Simulation summary

y-YPS, strained +6.75% in shear between [001] and [010] | DFT-HSE06 | theoretical direct band gap 7.102 eV
Sn3PbO8 [Pm], -1% equibiaxial strain in (001) | DFT-PBEsol | theoretical direct band gap 0.773 eV
anatase (titanium(IV) oxide), +1% equibiaxial strain in (001) | PBEsol+U | theoretical direct band gap 2.716 eV [expt.: unstrained TiO2 (anatase, I41/amd): smallest direct gap 3.5 eV]
Mg3Pb3Se2Te4 [P3m1], on the lattice of Mg3Cd3Se2Te4 | DFT-HSE06 | theoretical direct band gap 1.340 eV
Zn2AsN3 [Cmc21] | TASK | theoretical direct band gap 2.765 eV
molybdic anhydride (MoO3) [Cmcm], under uniaxial strain of +1% in the [010] direction | M06 | theoretical direct band gap 2.857 eV [expt.: MoO3 (orthorhombic alpha-MoO3, Pnma): smallest direct gap 3.2 eV (nanostructure, diffuse reflectance spectroscopy)]
C2H7NS [Cc], under an applied pressure of 1.5 GPa | HSEsol | theoretical direct band gap 4.960 eV
bismuth disulfide (BiS2) [C2/m], under uniaxial strain of +1.6% in the [001] direction | GW (G₀W₀@r2SCAN) | theoretical direct band gap 1.899 eV
Sc2In2BN5 [R3m] | DFT-r2SCAN | theoretical direct band gap 1.800 eV
MgZnSSe [Pm], -0.8% biaxial strain in the (001) plane | DFT-HSE06 | theoretical direct band gap 3.148 eV
cubic inverse perovskite Ca3GeO, +1% equibiaxial strain in (001) | DFT-HSE06 | theoretical direct band gap 0.470 eV [expt.: Ca3GeO (Imma): optical gap 0.8 eV (from a Tauc plot for a direct gap, at room temperature, by diffuse reflectance, on a pressed powder)]
MgNbVO6 [Cm] | MVS | theoretical direct band gap 3.040 eV
InAl3P4 [Amm2], -1% equibiaxial strain in (100) | GW (G₀W₀@LDA) | theoretical direct band gap 2.224 eV
C31H19N3 [Cc], at 4.5 GPa | HSE06+D3(BJ) | theoretical direct band gap 2.811 eV | reciprocal of the direction-averaged inverse hole effective mass 2.132 m_e
CO2 [Pnma] | rev-vdW-DF2 | theoretical direct band gap 6.730 eV
SiN2 [Pa-3], uniaxial ε_[001] = +2.4%, ε⊥ = 0 | DFT-PBEsol | theoretical direct band gap 5.465 eV
tetragonal lead(II) titanate, strained +1.5% in shear between [110] and [001] | HISS | theoretical direct band gap 4.474 eV | reciprocal of the direction-averaged inverse hole effective mass 0.545 m_e
Li2AgAsI6 [R-3], under an applied pressure of 4 GPa | GLLB-SC | theoretical direct band gap 3.080 eV
GaAl3P2Sb2 [Amm2], under uniaxial strain of -3% in the [001] direction | DFT (LDA) | theoretical direct band gap 0.416 eV
B6As5Sb [Cm], same cell size and shape as B6P5Sb | DFT-HSE06 | theoretical direct band gap 1.571 eV
C20H20S2 [P-1], at 2 GPa | rMGGAC | theoretical direct band gap 2.829 eV
LiPbBr3 [Pm-3m] | GW (G₀W₀@r2SCAN) | theoretical direct band gap 2.829 eV
dicalcium stannate (Ca2SnO4) [Pbam], -1.5% equibiaxial strain in (010) | DFT-HSE06 | theoretical direct band gap 4.732 eV | strain energy Es 4.699 meV per atom | average in-plane stress (tensile positive) -3.623 GPa [expt.: unstrained Ca2SnO4 (Pbam): band gap 5.05 eV]
Mg3Cd3S4Se2 [P3m1], -3% equibiaxial strain in (0001) | DFT-HSE06 | theoretical direct band gap 2.211 eV | reciprocal of the direction-averaged inverse hole effective mass 0.495 m_e | strain energy Es 14.26 meV per atom | average in-plane stress (tensile positive) -2.970 GPa